First-principles data

Within HSE06, CrLaO3 (space group No. 62) is found to have a calculated band gap of 4.41 eV. In experiments on it, the optical gap is 3.4 eV (orthorhombic, optical measurement).
Within GW (G0W0 from r²SCAN), LiSCN (space group No. 62) is found to have a calculated band gap of 6.16 eV.
Within HSE06, HgWO4 (space group C2/c) is found to have a calculated band gap of 3.74 eV.
Within G0W0 with spin-orbit coupling, SnF3 (space group R-3) is found to have a calculated band gap of 6.10 eV.
Pt3TlRbSe4 (space group No. 8) was studied in HSE06, where its calculated band gap equals 1.46 eV.
KICl (space group No. 139) was studied in r²SCAN+rVV10, where its calculated band gap equals 1.85 eV.
HBO2 (space group No. 9) was studied in HSE06, where its calculated band gap equals 9.00 eV.
Within r²SCAN, NiRu2Be2Ge (space group P-3m1) is found to have a calculated band gap of 0.00 eV.
HgCuSI (space group No. 33) was studied in HSE06, where its calculated band gap equals 1.76 eV.
Within G0W0 with spin-orbit coupling, rock-salt KBr (space group Fm-3m) is found to have a calculated band gap of 7.40 eV. As measured, it has a band gap of 7.5 eV.
Within HSE06, KN3 (space group No. 166) is found to have a calculated band gap of 5.48 eV.
Within HSE06, 2H-MoTe2 (space group No. 194) is found to have a calculated band gap of 1.12 eV. In experiments on it, the band gap is 1.0 eV (2H).
Bi3Mg3CaK (space group No. 174) was studied in HSE06, where its calculated band gap equals 0.27 eV.
CaIrO3-type Al2O3 (space group Cmcm) was studied in HSE06, where its calculated band gap equals 6.55 eV. Measurements on Al2O3 (α, R-3c) find a band gap of 8.8 eV (direct).
Within r²SCAN+rVV10, AlAuGeSe4 (space group No. 82) is found to have a calculated band gap of 1.33 eV.
Zn3Cu (space group No. 194) was studied in r²SCAN, where its calculated band gap equals 0.00 eV.